Computed values

In the lab, unstrained HfO2 (monoclinic, P21/c) shows a smallest direct gap of 5.61 eV (powder, 300 K, diffuse reflectance).
Q: What does HSE give for HfO$_{2}$ (#225) (lattice parameters set to AmO$_{2}$ values)?
A: The computed smallest direct gap is 4.850 eV.

Q: What does PBEsol+DMFT give for Z-phase NbCrN (uniaxially strained by +0.5% along [110])?
A: The largest lasting moment of a d shell in the paramagnet is 0.113 μB, the largest instantaneous moment of a d shell is 1.914 μB and the mass enhancement of the quasiparticles is 1.222.

Task: estimate the SevenNet-0 (machine-learned potential) result for La4Au3Zn (Pmm2).
Answer: bulk modulus 56 GPa

When Ar (Fm-3m) is measured, the band gap is 14.2 eV (fcc).
Q: What does LDA+SOC give for face-centered cubic Ar?
A: The computed band gap is 8.04 eV.

Measurements on Kr (solid, Fm-3m) find a band gap of 11.6 eV (single crystal).
Task: estimate the BEEF-vdW result for Kr (#225).
Answer: computed smallest direct gap 7.062 eV

Q: What does rev-vdW-DF2 give for YAlCl$_{6}$ (#5) ((001) in-plane biaxial strain of -1%) (remark: doubtful)?
A: The hole mass (harmonic mean over directions) is 1.770 m_e.

Task: estimate the r²SCAN result for LiFeO2 (I41/amd) (spins up-up-down-down) (remark: doubtful).
Answer: energy relative to the parallel start 7.114 meV per Fe atom

When unstrained FeNi (P4/mmm) is measured, the volume is 11.49 Å³/atom (diffraction).
Task: estimate the EAM (force field) result for L10 FeNi (P4/mmm) (+1.2% uniaxial strain along [001]).
Answer: volume 10.3 Å³/atom

Task: estimate the r²SCAN result for La$_{4}$O$_{3}$ (#139) ((001) in-plane biaxial strain of -1%).
Answer: strain normal to the (001) plane 1.005 %

Q: What does optPBE-vdW give for MgSn$_{5}$Se$_{6}$ (#12)?
A: The computed smallest direct gap is 0.344 eV.

Task: estimate the rMGGAC result for tetragonal SrWO$_{4}$.
Answer: computed band gap 5.05 eV

Q: What does LAK give for WMo$_{2}$Co$_{2}$ (#107)?
A: The magnetic moment is 0.45 μB/atom.

Q: What does HSE give for Ni$_{2}$Cu$_{4}$Al$_{9}$ (#164) (under an applied pressure of 5 GPa)?
A: The density of states within about 0.4 eV of the Fermi level is 0.174 states/eV per atom.

Q: What does PBEsol+DMFT give for CoPt (#164) (lattice parameters set to CoNi values)?
A: The largest lasting moment of a d shell in the paramagnet is 0.755 μB, the largest instantaneous moment of a d shell is 1.580 μB and the mass enhancement of the quasiparticles is 1.859.

Task: estimate the PET-OMAD-S (machine-learned potential) result for TlCdSbBr$_{6}$ (#149).
Answer: bulk modulus 16 GPa

Q: What does GGA-PBEsol give for Mn$_{2}$FePtNi$_{2}$ (#99)?
A: The magnetic moment is 1.94 μB/atom.